We ran PET-OMAD-S (machine-learned potential) on orthorhombic ZrW3Si4 (space group Pmm2) (+0.5% uniaxial strain along [010]) and found that its V/N is 15.5 Å3/atom.
In experiments on InGaO3 (P63/mmc), the volume is 11.42 Å³/atom (diffraction). We ran LDA on rhombohedral InGaO3 (space group R-3) and found that its V/N is 11.0 Å3/atom.
In experiments on unstrained SiC (6H, P63mc), the electron mass is 0.69 m_e. When 6H-SiC (-0.8% biaxial strain in the (0001) plane) is calculated with PBE, the electron effective mass m* is 0.50 m0.
We ran r2SCAN on orthorhombic VMoGeSi3 (space group Amm2) and found that its density is 6.252 g/cm3, its mean NN distance is 2.576 Å, its lattice constant a is 4.524 Å, its b-axis length is 4.530 Å, its unit-cell parameter c is 7.875 Å and its mean distance between the vanadium site and the 10 closest atoms is 2.609 Å.
When tetragonal MgCd2ZnTe4 (space group I-4) is calculated with PBE, the elastic tensor component C13 is 30.58 GPa, the elastic tensor component C33 is 49.57 GPa, the elastic tensor component C44 is 20.03 GPa, the Poisson's ratio (Hill) is 0.323, the isotropic aggregate VP is 3.351 km/s and the aggregate shear-wave velocity VS is 1.714 km/s.
When rhombohedral AgNCO (space group R3m) (on the lattice of NaNCO) is calculated with PBEsol, the lowest zone-centre optic mode frequency (negative when imaginary) is 56.11 cm⁻¹, the mean clamped-ion dielectric constant is 3.616 and the static refractive index n(0) averaged over directions is 1.902.
When Li4Ag2ZnGe (space group R3m) (+1.5% uniaxial strain along [0001]) is calculated with PBEsol, the mean ε_trans is -0.294 %.
We ran rev-vdW-DF2 on ScB2P3 (space group Cmcm) and found that its density is 3.124 g/cm3, its mean NN distance is 1.969 Å, its lattice constant a is 3.312 Å, its b-axis length is 20.81 Å, its unit-cell parameter c is 4.920 Å and its mean distance between the scandium site and the 3 closest atoms is 2.501 Å.
We ran PBE0@PBE on orthorhombic LiAgF2 (space group Pmn21) and found that its calculated band gap is 3.77 eV.
We ran PBE on karrooite (MgTi2O5) (space group Cmcm) (+1.5% biaxial strain in the (001) plane) and found that its first-shell O bond distance (max.) is 2.091 Å and its lattice strain Δd/d0 of the (001) planes is -1.096 %.
When tetragonal Mo9PtNiCu (space group P4mm) is calculated with MACE-MPA-0 (machine-learned potential), the compression modulus is 250 GPa.
When orthorhombic Ti2N2ClBr (space group Pmm2) is calculated with MS2 (remark: doubtful), the electron effective mass m* is 0.43 m0.
Experiment gives unstrained Ba2BiSbO6 (R-3) a volume of 15.66 Å³/atom (diffraction). When rhombohedral double perovskite Ba2BiSbO6 (-0.8% biaxial strain in the (10-10) plane) is calculated with PBEsol, the V/N is 15.4 Å3/atom.
We ran GFN1-xTB (tight binding) on orthorhombic In2Ga2AlN5 (space group C2221) and found that its polycrystalline shear modulus in the Voigt-Reuss-Hill approximation is 40.10 GPa, its isotropic Young's modulus in the Voigt–Reuss–Hill (VRH) scheme is 104.7 GPa, its highest phonon frequency at q = 0 for the cell used in the calculation is 499.3 cm⁻¹, its ΔE vs. Imm2 order is -5.812 meV per atom, its Poisson's ratio (Hill) is 0.305 and its Vickers hardness (empirical model) is 6.054 GPa.
We ran PBEsol on trigonal Al3NPAs (space group P3m1) and found that its ΔEf is -0.49 eV/atom.
When trigonal Li2ThN2 (space group P-3) (at 3 GPa) is calculated with HSEsol, the calculated lowest direct bandgap is 3.427 eV.